DFT results

Calculations on NaAgSe (space group P4/nmm) ((001) plane strained biaxially by +1.5%) with PBE yield a mean atomic volume of 23 Å³ per atom.

With SevenNet-0 (machine-learned potential), we obtain for 3C-SiC (space group F4̄3m) a bulk modulus B_0 of 206 GPa. When it is measured, the bulk modulus is 224 GPa (β (cubic)).

Calculations on wurtzite GaP (space group P6₃mc) with PET-MAD-S 1.6 (machine-learned potential) yield a second-order elastic constant C44 of 41.30 GPa, a VRH Poisson's ratio of 0.238, a Vickers hardness (empirical model) of 7.596 GPa, a speed of sound (longitudinal, polycrystalline) of 5.955 km/s, an isotropic aggregate V_S of 3.490 km/s and a Debye temperature from elastic constants of 422.7 K. Experiment gives GaP (F-43m) a Poisson's ratio of 0.31 (single crystal), a Knoop hardness of 8.24 GPa, a longitudinal speed of sound of 6.3 km/s and a transverse speed of sound of 3.75 km/s. Experiment gives GaP (zincblende, F-43m) a Debye temperature of 460 K (0 K).

With r2SCAN, we obtain for α-quartz SiO₂ ((0001) plane strained biaxially by +2.4%) a CBM effective mass of 0.51 mₑ. In the lab, SiO2 (amorphous) shows an electron mass of 0.5 m_e (film, tunnelling effective mass, thermally grown thin oxide, Fowler-Nordheim tunnelling).

With PBE, we obtain for Ge₂ZrTiO₆ (space group P4mm) a calculated energy gap of 1.4 eV.

Calculations on Hf3Cu (space group Pm-3m) with r2SCAN (remark: doubtful) yield a mean atomic volume of 19 Å³ per atom.

With rSCAN, we obtain for TiSnS₄ (space group I4̄m2) (at 4.5 GPa) a calculated energy gap of 0.4 eV.

Calculations on Ge3TiO8 (space group Cmmm) with PBE (remark: doubtful) yield a mean atomic volume of 10 Å³ per atom.